DFT results

Task: estimate the PBE0@PBE result for the (11$\bar{2}$0) surface of ordered InP$_{0.5}$As$_{0.5}$ (P3m1) (slab thickness = 8.4 Å).
Answer: computed lowest direct band-gap energy E$_{dir}$ 2.563 eV

Q: What does LDA give for the (001) surface of alpha-cristobalite silica (slab thickness = 8.9 Å)?
A: The computed lowest direct band-gap energy E$_{dir}$ is 3.514 eV.
Experiment gives bulk SiO2 (P42/mnm) an optical gap of 8.75 eV (single crystal, 290 K, optical absorption threshold).

Q: What does HSE06 give for Cl2 I1 Li3 (I4/mmm)?
A: The computed lowest direct band-gap energy E$_{dir}$ is 5.992 eV.

Q: What does PBE give for the (11$\bar{2}$0) surface of O2 Rb1 Sc1 (P6$_{3}$/mmc) (slab thickness = 6.6 Å)?
A: The computed lowest direct band-gap energy E$_{dir}$ is 2.305 eV.

Task: estimate the r2SCAN result for the (100) surface of SrPbZrTiO6 (I-4) (5.7 Å film).
Answer: computed lowest direct band-gap energy E$_{dir}$ 3.770 eV

Q: What does HSEsol give for the (001) surface of lithium niobate (C2/c) (slab thickness = 14.7 Å)?
A: The computed lowest direct band-gap energy E$_{dir}$ is 4.097 eV.
When bulk LiNbO3 (R3c) is measured, the smallest direct gap is 3.8 eV (single crystal, optical absorption).

Task: estimate the PBE0@PBE result for LaTaN2O (Fmmm).
Answer: computed lowest direct band-gap energy E$_{dir}$ 2.492 eV
Experimentally, LaTaN2O (alloy, Imma) has a band gap of 2.0 eV (optical measurement).

Task: estimate the PBE result for a thin (010)-oriented layer of cadmium stannate (≈10-Å-thick layer).
Answer: computed lowest direct band-gap energy E$_{dir}$ 0.533 eV

Task: estimate the LDA result for a freestanding sheet of magnesium alanate (P$\bar{3}$m1) (1L).
Answer: computed lowest direct band-gap energy E$_{dir}$ 4.569 eV

Q: What does PBEsol give for the (11$\bar{2}$0) surface of B1 In1 P2 (P3m1) (slab thickness = 3.7 Å)?
A: The computed lowest direct band-gap energy E$_{dir}$ is 0.859 eV.

Task: estimate the vdW-DF-cx result for the (110) surface of ordered Ge$_{0.5}$Si$_{0.5}$O$_{2}$ (C222$_{1}$) (slab thickness = 5.0 Å).
Answer: computed lowest direct band-gap energy E$_{dir}$ 4.487 eV

Task: estimate the PBEsol result for CaBaS2 (R-3m).
Answer: computed lowest direct band-gap energy E$_{dir}$ 2.333 eV

Task: estimate the HSE06 result for the (100) surface of rutile (titanium dioxide) (slab thickness = 11.6 Å).
Answer: computed lowest direct band-gap energy E$_{dir}$ 3.523 eV
As measured, bulk TiO2 (rutile, P42/mnm) has a smallest direct gap of 3.2 eV.

Task: estimate the HSE06 result for the (11-20) surface of SrMg2N2 (P-3m1) (7.3 Å film).
Answer: computed lowest direct band-gap energy E$_{dir}$ 1.491 eV

Q: What does HSE06@PBE give for the (100) surface of Al1 Ga2 P3 (Imm2) (slab thickness = 3.9 Å)?
A: The computed lowest direct band-gap energy E$_{dir}$ is 2.959 eV.

Q: What does PBEsol give for the (100) surface of Al3 As1 In2 P4 (Imm2) (slab thickness = 8.0 Å)?
A: The computed lowest direct band-gap energy E$_{dir}$ is 1.315 eV.

Q: What does PBE+D3 give for the (11$\bar{2}$0) surface of wurtzite gallium arsenide (slab thickness = 6.0 Å)?
A: The computed lowest direct band-gap energy E$_{dir}$ is 1.327 eV.
When bulk GaAs (sphalerite, F-43m) is measured, the band gap is 1.43 eV (at Γ).

Q: What does PBEsol give for the (10$\bar{1}$1) surface of Ge2 Sn1 (P$\bar{3}$m1) (H-capped slab of thickness 3.4 Å)?
A: The computed lowest direct band-gap energy E$_{dir}$ is 0.751 eV.

Task: estimate the SCAN result for Ga2 Ge2 O7 (C2/c).
Answer: computed lowest direct band-gap energy E$_{dir}$ 2.973 eV

Task: estimate the HSE06 result for the (11$\bar{2}$0) surface of ordered AlP$_{0.5}$As$_{0.5}$ (R3m) (slab thickness = 9.9 Å).
Answer: computed lowest direct band-gap energy E$_{dir}$ 1.924 eV

Task: estimate the HSE06@PBE result for a sheet of In2SbI (P63mc) (2 layers).
Answer: computed lowest direct band-gap energy E$_{dir}$ 1.304 eV

Q: What does HSE06@PBE give for cadmium metagermanate (R$\bar{3}$c)?
A: The computed lowest direct band-gap energy E$_{dir}$ is 2.744 eV.

Q: What does PBE0@PBE give for the (11-20) surface of wurtzite AlP (P63mc) (5.8 Å film)?
A: The computed lowest direct band-gap energy E$_{dir}$ is 2.947 eV.
Measurements on bulk AlP (F-43m) find a smallest direct gap of 3.6 eV (298 K).

Task: estimate the optB88-vdW result for a freestanding sheet of S4 Sn1 Zr1 (P2/m) (1L) (remark: doubtful: the gap is so narrow that the bands may be crossed or inverted).
Answer: computed lowest direct band-gap energy E$_{dir}$ 0.703 eV